Simulation summary

1. Sb2S3 in Fddd: r2SCAN volume per atom 27.4 A^3/atom; vs measured: Sb2S3 (Pnma): volume 24.41 Å³/atom (diffraction)
2. copper(I) vanadate (Cu3VO4) in P-3m1, on the lattice of Cu3PO4: rev-vdW-DF2 CBM effective mass 0.76 m₀
3. FeAg3F7 in Cmmm, +1.8% shear strain between [100] and [001]: PBEsol+DMFT calculated Eg 0.00 eV
4. La3FeO6 in Cmc21: PBEsol+DMFT maximum dynamically screened moment of a d shell in the paramagnetic state 4.646 Bohr magnetons, largest instantaneous d-shell moment m_inst 4.680 Bohr magnetons
5. ScTi3Bi2P2 in P-3m1, P3m1 order with 2% unlike pairs: HSE06 (remark: doubtful: a label or description may not fit the structure that was computed) near-Fermi-level density of states (DOS, window half-width ≈ 0.4 eV) 0.420 states/eV per atom
6. BaHOBr in P6_3mc: LDA calculated smallest valence-to-conduction band gap at the same k-point 4.189 eV
7. Ir3Al3Si in R-3m, on the lattice of Co3Al3Si: optB86b-vdW near-Fermi-level density of states (DOS, window half-width ≈ 0.2 eV) 0.360 states/eV per atom
8. Pd2AgCu2In in P-6m2, at 8 GPa: r2SCAN near-Fermi-level density of states (DOS, window half-width ≈ 0.2 eV) 0.334 states/eV per atom
9. C4H2N4S4 in C2/c, at 1.5 GPa: LDA volume per atom 12.2 A^3/atom; vs measured: C4H2N4S4 (C2/c) at ambient pressure: volume 15.05 Å³/atom (291 K, diffraction)
10. H2InCl5 in P1: rev-vdW-DF2 calculated Eg 3.16 eV
11. Mn3FeCo2Ni6 in Pmm2: r2SCAN (remark: doubtful: it relaxed to a cell whose proportions differ from the given one's by over 8%) near-Fermi-level density of states (DOS, window half-width ≈ 0.4 eV) 0.581 states/eV per atom, spin polarization near the Fermi level -49.14 %, maximum site-projected spin moment 3.632 Bohr magnetons
12. Cd6HgS7 in R3m: PET-OMAD-S+D3(BJ) (machine-learned potential) volume per atom 24.1 A^3/atom